Calculations on CrB-type CaSi (space group Cmcm) (-2% uniaxial strain along [010]) with SevenNet-l3i5 (machine-learned potential) yield a V/N of 24 Å³ per atom. As measured, unstrained CaSi (Cmcm) has a volume of 24.22 Å³/atom (diffraction).

Calculations on manganous chloride (MnCl2) (space group P-3m1, no. 164) (lattice parameters set to NiCl2 values) with DFT (LDA) yield a highest spin magnetic moment among all atomic sites of 4.402 μ_B.

With DFT-PBEsol, we obtain for beta-trigermanium tetranitride (+2% isotropic strain within the (0001) plane) an electron band mass of 0.22 m_e.

Calculations on NbVCN (space group P4/mmm, no. 123) (+2.4% (001) biaxial strain, out-of-plane dimension fixed) with DFT-PBEsol yield a mean density of states in a window of roughly ±0.2 eV centred on E_F of 0.622 states/eV per atom, a mean Fermi speed of 4.952 10⁵ m/s, a total energy per atom referenced to zero strain of 27.68 meV atom⁻¹ and a mean in-plane stress (negative in compression) of 17.88 GPa.

Calculations on In3Mg3Si2 (space group Pm, no. 6) (-1.2% isotropic strain within the (001) plane) with DFT-PBE yield an a of 6.675 angstrom, a cell length b of 4.201 angstrom, a length of lattice vector c of 6.802 angstrom, a crystal density of 4.323 g/cc, a nearest-neighbor distance averaged over all atoms of 2.756 angstrom and a shortest In–X distance (X in the first shell) of 2.707 angstrom.

Calculations on Ba2ZnMoO6 (space group Fm-3m) with RPBE yield a theoretical energy band gap of 2.3 eV.

Calculations on SiGe7 (space group P3m1, no. 156) (uniaxial strain ∥ [0001]: -4.5%, transverse dimensions constant) with PET-OMAD-S (machine-learned potential) yield a total energy per atom referenced to zero strain of 21.53 meV atom⁻¹ and a uniaxial stress (tension positive) of -7.049 GPa.

Calculations on NaCl-type scandium monosulphide with DFT-r2SCAN yield a formation energy per atom of -2.1 eV atom⁻¹. Experiment gives it a formation enthalpy of -413 kJ/mol, or -2.14 eV/atom (powder, 298 K, mass-loss Knudsen effusion).

Calculations on ZrHfSr2O6 (space group Fm-3m, no. 225) with MACE-MPA-0 (machine-learned potential) yield a V/N of 14 Å³ per atom.

Calculations on Na2Pt (space group P63/mmc) (+0.5% biaxial strain in the (10-10) plane) with DFT-PBE yield a minimum optical phonon frequency ω_min at the Γ point (imaginary modes negative) of -29.91 1/cm.

With DFT-PBEsol, we obtain for CoZrSi2 (space group Pmn2_1, no. 31) a mean density of states in a window of roughly ±0.2 eV centred on E_F of 0.443 states/eV per atom.

Calculations on MoHfN2 (space group P-6m2, no. 187) with PET-OMat-S (machine-learned potential) yield a VRH shear modulus G of 124.2 GPa, a Young's modulus (Voigt–Reuss–Hill average) of 325.5 GPa, a C11 of 437.9 GPa, a C12 of 185.6 GPa, a C13 of 208.8 GPa and a C33 of 505.9 GPa.

Calculations on HfZr2VN4 (space group P4mm) with DFT (LDA) (remark: doubtful: it includes the strain energy of another functional's geometry) yield a formation energy per atom of -2.1 eV atom⁻¹.

Calculations on Nb3WSe7Te (space group P3m1, no. 156) with vdW-DF2 (remark: doubtful) yield a mean density of states in a window of roughly ±0.4 eV centred on E_F of 0.596 states/eV per atom.

Calculations on strontium aluminum niobate (Sr2AlNbO6) (space group P4/mmm, no. 123) (+0.8% isotropic strain within the (001) plane) with optB88-vdW yield a V/N of 12 Å³ per atom.

Calculations on WVO4 (space group Cmmm) (spins alternating (110) planes) with DFT-r2SCAN (remark: doubtful: it includes the strain energy of another functional's geometry) yield an energy difference E − E_FM (reference initialized as FM) of -7.73 meV per V atom.

With HSE06@PBE, we obtain for CdLiPO4 (space group I-4, no. 82) (-1.6% isotropic strain within the (110) plane) a theoretical E_g^dir of 5.468 eV.

With PBEsol+U, we obtain for K2NiF4 (space group I4/mmm) (-1.2% biaxial strain in the (001) plane) a highest spin magnetic moment among all atomic sites of 1.847 μ_B. Measurements on unstrained K2NiF4 (K2NiF4 type, I4/mmm) find an ordered moment of 2 μB (for Ni).

Calculations on Ti2InCsO6 (space group P4/mmm, no. 123) (lattice parameters set to CsInHf2O6 values) with DFT-PBE yield a theoretical E_g^dir of 0.534 eV.

Calculations on AuPd (space group P4/mmm) (on the lattice of AuCu) with DFT-PBE (remark: doubtful) yield a mean Fermi speed of 4.647 10⁵ m/s.

With MACE-MPA-0 (machine-learned potential), we obtain for C15 Au2Na a formation energy per atom of -0.4 eV atom⁻¹.

Calculations on GaAgY2 (space group P4/mmm, no. 123) (at a pressure of 1.5 GPa) with PET-OMat-S (machine-learned potential) (remark: without LO-TO splitting) yield a highest-frequency Γ mode without LO–TO splitting of 153 1/cm.

Calculations on In2Sc2YN5 (space group R-3m, no. 166) with MACE-MPA-0 (machine-learned potential) yield a formation energy per atom of -1.0 eV atom⁻¹.

Calculations on antimony sesquioxide (Sb2O3) (space group Fd-3m, no. 227) (-0.5% isotropic strain within the (001) plane) with HSE06@PBE yield a theoretical energy band gap of 4.0 eV. In experiments on unstrained Sb2O3 (senarmontite, Fd-3m), the band gap is 4.2 eV.

With MACE-MPA-0 (machine-learned potential), we obtain for L10 iron platinum (space group P4/mmm, no. 123) a V/N of 14 Å³ per atom. When it is measured, the volume is 13.70 Å³/atom (diffraction).

Calculations on NiKS6I (space group P312, no. 149) with BLYP yield a mean density of states in a window of roughly ±0.2 eV centred on E_F of 0.555 states/eV per atom.

With DFT-PBE, we obtain for MgCdZn2O4 (space group Amm2) (-0.75% uniaxial strain along [010]) (remark: without LO-TO splitting) a highest-frequency Γ mode without LO–TO splitting of 553 1/cm.

Calculations on HfCr2N3 (space group I4/mmm) with DFT-PBEsol yield a mean density of states in a window of roughly ±0.2 eV centred on E_F of 0.464 states/eV per atom and a spin polarization near the Fermi level of 37.80 %.

With DFT-PBE, we obtain for aluminum orthoniobate (AlNbO4) (space group P-4m2, no. 115) (at a pressure of 5 GPa) (remark: doubtful) an electron band mass of 0.72 m_e.

With DFT-PBEsol, we obtain for Al2CoRu (space group P4/mmm, no. 123) a mean density of states in a window of roughly ±0.2 eV centred on E_F of 0.571 states/eV per atom and a mean Fermi speed of 4.194 10⁵ m/s.

Calculations on TaSiC2 (space group P3m1, no. 156) with MACE-MPA-0 (machine-learned potential) yield a formation energy per atom of 0.0 eV atom⁻¹.

With MS2, we obtain for BaCoSnTe4 (space group I-4) (remark: doubtful: it includes the strain energy of another functional's geometry) a formation energy per atom of -0.6 eV atom⁻¹.